GW (G0W0@r²SCAN) gives wurtzite BeSe (P63mc) (start: r²SCAN) a calculated energy gap of 4.84 eV. As measured, BeSe (adamantine, F-43m) has a band gap of 4.3 eV (300 K).
DD-RSH-CAM with spin-orbit coupling gives ordered Ge₀.₂₅Si₀.₇₅C (P6₃mc, #186) a calculated minimum direct energy gap less the fundamental gap with the dielectric-dependent range-separated hybrid DD-RSH-CAM of 0.00 eV.
r2SCAN predicts that the (001) ReTi₃O surface (Cmcm, #63) has a specific surface energy of 2.10 J/m^2.
r2SCAN gives the (110) TiCd₁₄Te₁₆ surface (P-42m, #111) a specific surface energy of 0.31 J/m^2.
r2SCAN predicts that the (3-2-12) Ir₄Zr₃ surface (R-3, #148) has an electron work function of 4.23 eV.
r2SCAN predicts that VLiK₂O₄ (C2/m, #12) has a G of 15 GPa and a Young's modulus of 41 GPa.
PBEsol predicts that the (10-12) surface of Li7RuBi (P3m1) has a specific surface energy of 0.12 J/m^2.
r²SCAN+rVV10 gives the (20-1) W₂Nb₃Si₃C surface (C2/m, #12) a specific surface energy of 2.80 J/m^2.
r2SCAN predicts that LiTa3Os4 (Im-3m) has a volume per atom of 15.2 Å^3/atom.
r²SCAN+rVV10 gives RhTe (P21/c) (no spin) a volume per atom of 20.1 Å^3/atom. Measurements on RhTe (P63/mmc) find a volume of 19.51 Å³/atom (diffraction).
a hybrid's calculation of manganese's light (HSE06 ΔSCF on r²SCAN+U's structure, scaled to measurement) gives NH₆Mg₃AlSi₃O₁₂ (P2₁, #4) (ion: Mn2+) a Mn²⁺ emission energy of 1.54 eV.
r²SCAN+rVV10 gives AlCuK₂F₆ (Fm-3m, #225) a net magnetization of 0.00 μB/atom.